DFT results

CdRuSr2O6 (space group C2/m) by LAK => computed band-gap energy 0.0 eV
KTlSSe (space group I212121) by evGW@r2SCAN => computed band-gap energy 2.1 eV
HgAu2SiS2Se2 (space group C2), at the lattice parameters of Ag2HgSiS2Se2 by HSE06 hybrid DFT => computed band-gap energy 2.1 eV
full-Heusler SnPd2Hf, biaxial ε_∥ = -0.8%, (001) plane by r2SCAN+D3(BJ)+SOC => computed band-gap energy 0.0 eV
ZnHg2CdTe4 (space group R3m) by CAM-B3LYP+SOC => computed band-gap energy 2.4 eV
Ba3Sr4O7 (space group Immm) by PBEsol0+SOC => computed band-gap energy 4.4 eV
C5H3ClN2O2 (space group P1) by HSE06+D3(BJ) => computed band-gap energy 3.8 eV
MgCa3Te4 (space group P-43m) by GW (G₀W₀@r2SCAN) => computed band-gap energy 4.2 eV
CaSrO4 (space group P2/c) by HSE06 hybrid DFT => computed band-gap energy 5.2 eV
Al4Ga2N5P (space group P3m1), biaxial ε_∥ = +0.75%, (11-20) plane by optB88-vdW => computed band-gap energy 0.0 eV
Sn2TiO6 (space group P-31m) by r2SCAN meta-GGA => computed band-gap energy 2.7 eV
PbSnTl2Se3 (space group Cm) by DFT-LDA => computed band-gap energy 0.0 eV
GaNi2Sc3 (space group P4/mmm) by vdW-DF-cx => computed band-gap energy 0.0 eV
TiPdAu (space group I4mm) by HSE06 hybrid DFT => computed band-gap energy 0.0 eV
PtTiSSe3 (space group P3m1) by r2SCAN+SOC => computed band-gap energy 0.0 eV
Al2S2ClBr (space group Cm) by PBE0 => computed band-gap energy 5.2 eV
MoVSi (space group Ima2), at the lattice parameters of TiMoSi by TPSS => computed band-gap energy 0.0 eV
AlGa3PAs3 (space group P3m1), biaxial ε_∥ = -1%, (0001) plane by r2SCAN+D4 => computed band-gap energy 1.4 eV
RuScBa2O6 (space group Fm-3m) by HSEsol (remark: not the ground state) => computed band-gap energy 1.7 eV
NbGe2 (space group Fddd) by MGGAC => computed band-gap energy 0.0 eV; vs observed: NbGe2 (P6222): band gap 0 eV (a metal, no gap)
AlBNP (space group Pmc2_1), biaxial ε_∥ = +1.5%, (100) plane by DFT (PBEsol) => computed band-gap energy 0.5 eV
NaK3SiCN4 (space group Cm) by DD-r2SCANH => computed band-gap energy 3.8 eV
TiTaCo2Si2 (space group Amm2), -2.4% biaxial strain in the (010) plane by r2SCAN+SOC => computed band-gap energy 0.0 eV
Al5As4Sb (space group R3m), at the lattice parameters of Ga5As4Sb by GW (G₀W₀@PBE) => computed band-gap energy 1.3 eV